| Compound | Symmetry | System | Functional | Remark | Result | observed |
|---|---|---|---|---|---|---|
| ordered In0.25Ga0.5Al0.25Sb | P-4m2 | - | DFT-HSE06 | - | theoretical widest gap in the density of states around E_F 0.777 eV; theoretical gap between the highest occupied and lowest unoccupied levels 0.777 eV | - |
| KHS | Pmc2_1 | Se_{S} (site 2 of 2), 1 out of 8 | GW (G0W0 from r²SCAN) | - | theoretical widest gap in the density of states around E_F 5.588 eV; theoretical gap between the highest occupied and lowest unoccupied levels 5.588 eV | - |
| β-ZnC2O4 | - | - | HSE06+D3(BJ) | - | theoretical widest gap in the density of states around E_F 5.158 eV; theoretical gap between the highest occupied and lowest unoccupied levels 5.158 eV | - |
| ordered CdSe0.5Te0.5 | P3m1 | - | DFT-r2SCAN | - | theoretical widest gap in the density of states around E_F 0.664 eV; theoretical gap between the highest occupied and lowest unoccupied levels 0.664 eV | - |
| PbSrTeO6 | P312 | neutral Sr_{i}, supercell size: 27 atoms | revPBE0+SOC | - | theoretical widest gap in the density of states around E_F 2.998 eV; theoretical gap between the highest occupied and lowest unoccupied levels 2.998 eV | - |
| Y2ScInN4 | C2/m | - | r²SCAN+D3(BJ) | - | theoretical widest gap in the density of states around E_F 1.315 eV; theoretical gap between the highest occupied and lowest unoccupied levels 1.315 eV | - |
| La2CaO4 | Fd-3m | - | DFT-HSE06 | - | theoretical widest gap in the density of states around E_F 5.299 eV; theoretical gap between the highest occupied and lowest unoccupied levels 5.299 eV | - |
| rhombohedral beta-CuCNS | - | Al_{C}, 1 out of 13 | DFT-HSE06 | doubtful | theoretical widest gap in the density of states around E_F 1.689 eV | undoped CuCNS (beta, hexagonal (rhombohedral), R3m): band gap = 3.6 eV (powder, UV-visible absorption) |
| K5AuO2Te | P4/mmm | neutral Te-on-Au antisite, 36-atom cell | r²SCANh | - | theoretical widest gap in the density of states around E_F 2.041 eV; theoretical gap between the highest occupied and lowest unoccupied levels 0.000 eV; total spin moment per cell 1 μ_B; largest on-site spin moment 0.249 μ_B | - |
| HfCuTlS3 | Cmcm | Bi_{Hf}, 1 out of 6 | DFT-HSE06 | - | theoretical widest gap in the density of states around E_F 1.852 eV; theoretical gap between the highest occupied and lowest unoccupied levels 0.000 eV | - |
| scheelite-type ScLiF4 | - | Br_{F}, 1 out of 16 | DFT (LDA) | - | theoretical widest gap in the density of states around E_F 4.261 eV; theoretical gap between the highest occupied and lowest unoccupied levels 4.261 eV | - |
| Zn4BeS5 | I-4m2 | - | HISS | - | theoretical widest gap in the density of states around E_F 4.312 eV; theoretical gap between the highest occupied and lowest unoccupied levels 4.312 eV | - |
| Cs2BaSn2Te4 | C2/m | neutral H interstitial, 27-atom cell | DFT-HSE06 | - | theoretical widest gap in the density of states around E_F 1.182 eV; theoretical gap between the highest occupied and lowest unoccupied levels 0.000 eV | - |
| ilmenite-type SnCdO3 | - | Si_{Sn}, 1 out of 8 | DD-RSH-CAM | - | theoretical widest gap in the density of states around E_F 3.966 eV; theoretical gap between the highest occupied and lowest unoccupied levels 3.966 eV | undoped SnCdO3 (ilmenite, R-3): band gap = 3.07 eV |
| SrGeN2 | P2_1/c | - | DFT (LDA) | - | theoretical widest gap in the density of states around E_F 2.631 eV; theoretical gap between the highest occupied and lowest unoccupied levels 2.631 eV | - |
| Al6PAs3Sb2 | Pm | neutral P_{As} (site 1 of 3), supercell size: 24 atoms | mTASK | - | theoretical widest gap in the density of states around E_F 1.943 eV; theoretical gap between the highest occupied and lowest unoccupied levels 1.943 eV | - |
| palmierite-type Nb2Ba3O8 | - | - | DD-r²SCANH | - | theoretical widest gap in the density of states around E_F 7.525 eV; theoretical gap between the highest occupied and lowest unoccupied levels 7.525 eV | - |
| Cd5Zn3Se6Te2 | R3m | - | DFT-HSE06 | - | theoretical widest gap in the density of states around E_F 0.638 eV; theoretical gap between the highest occupied and lowest unoccupied levels 0.638 eV | - |
| ordered Sc0.25In0.25Al0.5N | Pmm2 | Cd_{Al} (site 1 of 2), 1 out of 8 | DFT-PBEsol | - | theoretical widest gap in the density of states around E_F 0.997 eV; theoretical gap between the highest occupied and lowest unoccupied levels 0.000 eV | - |
| orthorhombic Ta3N5 | - | Sn_{Ta} (site 2 of 2), with 8.33% tin | DFT-HSE06 | - | theoretical widest gap in the density of states around E_F 2.346 eV; theoretical gap between the highest occupied and lowest unoccupied levels 0.000 eV | - |
| Y2Te3 | Fddd | Zr substituting for Y (site 1 of 2), 1 in 16 | DFT-PBEsol | - | theoretical widest gap in the density of states around E_F 0.208 eV; theoretical gap between the highest occupied and lowest unoccupied levels 0.000 eV | - |
| Al3Ga4P3As4 | R3m | - | DFT (LDA) | - | theoretical widest gap in the density of states around E_F 1.028 eV; theoretical gap between the highest occupied and lowest unoccupied levels 1.028 eV | - |
| ordered Cs0.5Rb0.5LiSe | P4mm | neutral V_{Se} (site 1 of 2), supercell size: 48 atoms | DFT-HSE06 | - | theoretical widest gap in the density of states around E_F 2.143 eV; theoretical gap between the highest occupied and lowest unoccupied levels 1.294 eV | - |
| CdS | Pmmn | Se_{S} (site 1 of 2), 1 out of 12 | DFT (LDA) | - | theoretical widest gap in the density of states around E_F 0.879 eV; theoretical gap between the highest occupied and lowest unoccupied levels 0.879 eV | undoped CdS (phase not stated): band gap = 2.4 eV (bulk macrocrystals) |
| CaMg2PBi | P3m1 | - | DFT-HSE06 | - | theoretical widest gap in the density of states around E_F 1.206 eV; theoretical gap between the highest occupied and lowest unoccupied levels 1.206 eV | - |
| thortveitite (Sc2Si2O7) | C2/m | As substituting for Si, 1 in 8 | DFT-HSE06 | - | theoretical widest gap in the density of states around E_F 3.611 eV; theoretical gap between the highest occupied and lowest unoccupied levels 1.687 eV; total spin moment per cell 1 μ_B; largest on-site spin moment 0.189 μ_B | - |
| HfTeHI | R3m | - | HSE06+D3(BJ) | - | theoretical widest gap in the density of states around E_F 2.015 eV; theoretical gap between the highest occupied and lowest unoccupied levels 2.015 eV | - |
| ordered Cd2Sn2.5Ge0.5O8 | P-1 | neutral V_{O} (site 4 of 8), supercell size: 52 atoms | DFT (LDA) | - | theoretical widest gap in the density of states around E_F 0.956 eV; theoretical gap between the highest occupied and lowest unoccupied levels 0.956 eV | - |
| GeBi2Te4 | R-3m | Y_{Bi}, with 7.14% yttrium | DFT-HSE06 | - | theoretical widest gap in the density of states around E_F 1.188 eV; theoretical gap between the highest occupied and lowest unoccupied levels 1.188 eV | undoped GeBi2Te4 (R-3m): optical gap = 0.23 eV (298 K) |
| Pb5MgSSe5 | P2/m | As_{Se} (next to 6 Pb), 1 out of 10 | vdW-DF2 | - | theoretical widest gap in the density of states around E_F 0.434 eV; theoretical gap between the highest occupied and lowest unoccupied levels 0.000 eV | - |
| CsCoC4O4 | I-4 | - | DFT-PBEsol | - | theoretical widest gap in the density of states around E_F 3.849 eV; theoretical gap between the highest occupied and lowest unoccupied levels 3.849 eV | - |
| ordered In0.125Al0.875P0.25As0.75 | R3m | Ge_{P} (next to 3 Al and 1 In), 1 out of 6 | DFT-PBEsol | - | theoretical widest gap in the density of states around E_F 1.068 eV; theoretical gap between the highest occupied and lowest unoccupied levels 0.000 eV | - |